Calculated properties

K2Ag4CdF16 (space group #89) | HSE06 | calculated lowest direct bandgap 3.78 eV | crystallographic density Dx 4.11 g/cc | E_compound − E_competing phases 7 meV per atom
Zr3O5(O2) (space group #14) | r²SCAN+rVV10 | calculated lowest direct bandgap 3.81 eV
nickel phosphate (Ni3(PO4)2) (space group #166) | r²SCAN+U | calculated lowest direct bandgap 3.76 eV; vs experiment: Ni3(PO4)2 (P21/c): band gap = 4.74 eV (powder, diffuse reflectance)
patronite VS4 (space group C2/c) | HSE06 | calculated lowest direct bandgap 2.63 eV; vs experiment: band gap = 1.0 eV (approximate)